Q: What does DFT-PBEsol give for orthorhombic HfSnZr<sub>2</sub>O<sub>6</sub>Te<sub>2</sub> [Fmm2]?
A: The crystal density is 6.019 g/cm^3, the average nearest-neighbor distance is 2.181 angstrom, the length of lattice vector a is 6.737 angstrom, the unit-cell edge length b is 8.015 angstrom, the c-axis length is 16.98 angstrom and the average Te-site bond length (2 nearest neighbors) is 2.852 angstrom.

Task: estimate the DFT-PBE result for tetragonal In<sub>3</sub>Na<sub>5</sub>O<sub>4</sub> [I4/mmm].
Answer: crystal density 4.090 g/cm^3, average nearest-neighbor distance 2.292 angstrom, length of lattice vector a 6.875 angstrom, c-axis length 8.992 angstrom and average Na-site bond length (2 nearest neighbors) 2.414 angstrom

Q: What does DFT-r2SCAN give for orthorhombic Ti<sub>2</sub>Mo<sub>2</sub>Ge<sub>3</sub>Si<sub>5</sub> [Amm2]?
A: The crystal density is 6.234 g/cm^3, the average nearest-neighbor distance is 2.632 angstrom, the length of lattice vector a is 9.241 angstrom, the unit-cell edge length b is 4.610 angstrom, the c-axis length is 8.078 angstrom and the average Ti-site bond length (10 nearest neighbors) is 2.668 angstrom.

Q: What does PBE+D3(BJ) give for hexagonal titanium(IV) sulfide [P6<sub>3</sub>mc]?
A: The crystal density is 3.359 g/cm^3, the average nearest-neighbor distance is 2.408 angstrom, the length of lattice vector a is 3.358 angstrom, the c-axis length is 11.34 angstrom and the average Ti-site bond length (6 nearest neighbors) is 2.409 angstrom.
In experiments on TiS2 (P-3m1), the density is 3.22 g/cm³ (approximate).

Task: estimate the DFT-PBEsol result for FeSi [Pm-3m].
Answer: crystal density 6.849 g/cm^3, average nearest-neighbor distance 2.364 angstrom, length of lattice vector a 2.730 angstrom and average Fe-site bond length (8 nearest neighbors) 2.364 angstrom
As measured, FeSi (P213) has a density of 6.16 g/cm³ (X-ray). As measured, FeSi (Pm-3m) has a = 2.77 Å (film, X-ray diffraction).

Q: What does DFT-PBEsol give for monoclinic HfNiSi<sub>4</sub> [P2/c]?
A: The crystal density is 6.623 g/cm^3, the average nearest-neighbor distance is 2.376 angstrom, the length of lattice vector a is 5.741 angstrom, the unit-cell edge length b is 4.871 angstrom, the c-axis length is 6.290 angstrom and the angle between the a and c axes of the conventional cell is 94.85 °.

Q: What does DFT-PBE give for TiMoN2 [P63/mmc]?
A: The crystal density is 7.188 g/cm^3, the average nearest-neighbor distance is 2.156 angstrom, the length of lattice vector a is 2.864 angstrom, the c-axis length is 11.18 angstrom and the average Ti-site bond length (6 nearest neighbors) is 2.147 angstrom.

Task: estimate the DFT-r2SCAN result for cubic LaPbAlHfO<sub>6</sub> [F-43m].
Answer: crystal density 8.711 g/cm^3, average nearest-neighbor distance 2.093 angstrom, length of lattice vector a 7.904 angstrom and average Hf-site bond length (6 nearest neighbors) 2.054 angstrom

Q: What does rev-vdW-DF2 give for MgGeO2 [P4mm]?
A: The crystal density is 3.444 g/cm^3, the average nearest-neighbor distance is 2.001 angstrom, the length of lattice vector a is 3.774 angstrom, the c-axis length is 4.364 angstrom and the average Mg-site bond length (4 nearest neighbors) is 1.968 angstrom.

Task: estimate the DFT-PBEsol result for HfZrO4 [Cmmm].
Answer: crystal density 7.336 g/cm^3, average nearest-neighbor distance 2.086 angstrom, length of lattice vector a 6.837 angstrom, unit-cell edge length b 6.849 angstrom, c-axis length 3.226 angstrom and shortest Zr–X distance (X any atom) 2.095 angstrom

Task: estimate the DFT-PBEsol result for rhombohedral CsLiNb<sub>2</sub>S<sub>6</sub> [R32].
Answer: crystal density 4.057 g/cm^3, average nearest-neighbor distance 2.506 angstrom, length of lattice vector a 6.662 angstrom, c-axis length 16.55 angstrom and average Cs-site bond length (3 nearest neighbors) 3.145 angstrom

Task: estimate the DFT-PBEsol result for tetragonal PdNi<sub>3</sub>Al<sub>4</sub> [P4/mmm].
Answer: crystal density 6.568 g/cm^3, average nearest-neighbor distance 2.504 angstrom, length of lattice vector a 2.886 angstrom, c-axis length 11.86 angstrom and average Pd-site bond length (14 nearest neighbors) 2.769 angstrom

Q: What does PBE+D3(BJ) give for ReMo3S8 [Imm2]?
A: The crystal density is 5.886 g/cm^3, the average nearest-neighbor distance is 2.392 angstrom, the length of lattice vector a is 3.134 angstrom, the unit-cell edge length b is 24.11 angstrom, the c-axis length is 5.455 angstrom and the average Re-site bond length (6 nearest neighbors) is 2.393 angstrom.

Q: What does DFT-PBE give for Pt3Co5Si8 [Cm]?
A: The crystal density is 8.747 g/cm^3, the average nearest-neighbor distance is 2.307 angstrom, the length of lattice vector a is 11.92 angstrom, the unit-cell edge length b is 6.674 angstrom, the c-axis length is 5.271 angstrom and the angle between the a and c axes of the conventional cell is 90.55 °.

Q: What does DFT-r2SCAN give for tetragonal B<sub>2</sub>NAs [P-4m2]?
A: The crystal density is 4.794 g/cm^3, the average nearest-neighbor distance is 1.784 angstrom, the length of lattice vector a is 2.991 angstrom, the c-axis length is 4.279 angstrom and the average N-site bond length (4 nearest neighbors) is 1.720 angstrom.

Task: estimate the DFT-r2SCAN result for orthorhombic Pb<sub>3</sub>In<sub>5</sub> [C222].
Answer: crystal density 8.727 g/cm^3, average nearest-neighbor distance 3.233 angstrom, length of lattice vector a 3.331 angstrom, unit-cell edge length b 6.125 angstrom, c-axis length 22.30 angstrom and mean first-shell distance at the In site 3.183 angstrom